Computed values

[PET-OMat-S (machine-learned potential)] Ru2Cu in I4/mcm: V/N = 13.5 A^3/atom
[DFT-PBE] CsCl-type RbBr in Pm-3m, +2.25% uniaxial strain along [110], other dimensions held (remark: without LO-TO splitting): highest Γ-point phonon frequency = 62 1/cm [measured: RbBr (Fm-3m): highest zone-centre phonon 88 cm⁻¹ (film, far-infrared transmission)]